DFT results

With PBEsol, we obtain for VPd2Au [P4/mmm] a DOS within ~0.2 eV of E$_{F}$ of 0.844 states/eV per atom and a mean Fermi speed of 4.260 10⁵ m/s.
Calculations on Co2HfGe2 [I4/mmm] with MS2 yield a DOS within ~0.2 eV of E$_{F}$ of 0.443 states/eV per atom.
With OFR2, we obtain for Cu$_{3}$Ga [Fm$\bar{3}$m] (on the lattice of Co3Ga) a DOS within ~0.2 eV of E$_{F}$ of 0.251 states/eV per atom and a mean Fermi speed of 12.09 10⁵ m/s.
Calculations on Li$_{2}$TaO$_{3}$ [Immm] with LAK yield a DOS within ~0.2 eV of E$_{F}$ of 0.176 states/eV per atom.
With PBEsol, we obtain for Co$_{2}$NiAl$_{3}$ [P4/mmm] a DOS within ~0.2 eV of E$_{F}$ of 0.586 states/eV per atom.
With r²SCAN, we obtain for Pt$_{4}$BSi [C2/m] a DOS within ~0.2 eV of E$_{F}$ of 0.138 states/eV per atom.
Calculations on B2 FeAl (-1% uniaxial strain along [110]) with r²SCAN+SOC yield a DOS within ~0.2 eV of E$_{F}$ of 1.048 states/eV per atom, a highest spin moment of any atom of 0.877 Bohr magnetons and a maximum absolute local orbital moment of 0.046 Bohr magnetons. As measured, unstrained FeAl (Pm-3m) has an ordered moment of 0 μB (for Fe).
Calculations on Ta$_{2}$Zn [Fmmm] with PBEsol yield a DOS within ~0.2 eV of E$_{F}$ of 0.789 states/eV per atom, a mean Fermi speed of 4.536 10⁵ m/s, an arithmetic mean of the Voigt and Reuss shear moduli of 64.41 GPa, a Hill-averaged Young's modulus of 171.9 GPa, a Voigt-Reuss-Hill Poisson ratio ν$_{VRH}$ of 0.334 and a polycrystalline longitudinal sound velocity of 4.248 km s⁻¹.